{"compound": "tetragonal LiBGeO₄", "space_group": "I4̄, #82", "system": "(100) facet, 6.8 Å film", "method": "LDA", "calculated E_gap [eV]": 3.28}
{"compound": "orthorhombic Sb₂Se₃", "system": "2D sheet, 2 layers", "method": "HSE06@PBE", "calculated E_gap [eV]": 1.22, "experiment": "bulk Sb2Se3 (orthorhombic, Pnma): band gap 1.2 eV (0 K, approximate)"}
{"compound": "orthorhombic SnGeSi₄", "space_group": "Imm2, #44", "method": "PBEsol", "calculated E_gap [eV]": 0.22}
{"compound": "rhombohedral B₄N₃P", "space_group": "R3̄m, #166", "system": "2D sheet, 2 layers", "method": "HSE06@PBE", "calculated E_gap [eV]": 4.04}
{"compound": "1T-SnSe₂", "space_group": "P3̄m1, #164", "method": "GLLB-SC", "calculated E_gap [eV]": 0.83, "experiment": "band gap 1.0 eV (n-type)"}
{"compound": "monoclinic In₂Cu₂STeSe₂", "space_group": "C2, #5", "method": "PBE+U", "calculated E_gap [eV]": 0.27}
{"compound": "monoclinic HfSSe", "space_group": "C2/m, #12", "method": "GLLB-SC", "calculated E_gap [eV]": 1.37}
{"compound": "TaW2", "space_group": "P-3m1", "method": "PBEsol", "calculated E_gap [eV]": 0.00}
{"compound": "alpha-La₂S₃", "method": "HSE06@PBE", "calculated E_gap [eV]": 1.72, "experiment": "La2S3 (phase not stated): band gap 2.7 eV"}
{"compound": "MgZnSe2", "system": "(11-20) film, about 8 Å thick, with Te for the outermost Se", "method": "GLLB-SC", "calculated E_gap [eV]": 4.14}
{"compound": "monoclinic ZnCdMgO₃", "space_group": "P2₁/m, #11", "system": "(100) facet, 16.4 Å film", "method": "r2SCAN", "calculated E_gap [eV]": 0.00}
{"compound": "LiNbO3-type TaLiO₃", "system": "(112̄0) facet, 10.4 Å film", "method": "HSE06@PBE", "calculated E_gap [eV]": 5.28, "experiment": "bulk TaLiO3 (R3c): band gap 4.5 eV (UV absorption edge)"}
{"compound": "chalcopyrite AgAlSe2", "space_group": "I-42d", "system": "(110) surface, 10.7 Å film", "method": "HSE06", "calculated E_gap [eV]": 2.59, "experiment": "bulk AgAlSe2 (I-42d): band gap 2.7 eV (powder, diffuse reflectance)"}
{"compound": "monoclinic NbAs₂", "space_group": "C2/m, #12", "system": "(100) facet, 4.0 Å film", "method": "LDA", "calculated E_gap [eV]": 0.00, "experiment": "bulk NbAs2 (C2/m): band gap 0 eV (a metal, no gap)"}
{"compound": "orthorhombic ZnMg₃SeS₃", "space_group": "Amm2, #38", "method": "HSE06@PBE", "calculated E_gap [eV]": 1.87}
{"compound": "monoclinic Sn₂PbBaF₈", "space_group": "C2/m, #12", "system": "2D sheet, 1 layer", "method": "HSE06@PBE", "calculated E_gap [eV]": 5.43}
{"compound": "L1₀-ordered AgAu", "system": "(110) facet, 12.3 Å film", "method": "PBE", "calculated E_gap [eV]": 0.00}
{"compound": "In3Se2S", "space_group": "Cm", "system": "sheet, 2 layers", "method": "HSE06@PBE", "calculated E_gap [eV]": 1.76}
{"compound": "NaCrSSe", "space_group": "R3m", "method": "PBE", "calculated E_gap [eV]": 0.89}
{"compound": "hexagonal BN", "space_group": "P6̄m2, #187", "method": "HSE06@PBE", "calculated E_gap [eV]": 5.63, "experiment": "optical gap 6.04 eV (deep-UV cryogenic micro-photoluminescence of the exciton)"}
{"compound": "rhombohedral CaSrBr₄", "space_group": "R3̄m, #166", "system": "(112̄0) facet, 7.8 Å film", "method": "HSE06@PBE", "calculated E_gap [eV]": 4.55}
{"compound": "CsCl-type AuCs", "method": "PBE", "calculated E_gap [eV]": 1.08, "experiment": "optical gap 2.6 eV (optical absorption)"}
{"compound": "wurtzite SnC", "system": "(112̄0) facet, 10.7 Å film, hydrogen-capped", "method": "HSE06@PBE", "calculated E_gap [eV]": 2.77}
{"compound": "PtAg3", "space_group": "Pm-3m", "system": "(111) surface, 9.3 Å film", "method": "PBE", "calculated E_gap [eV]": 0.00}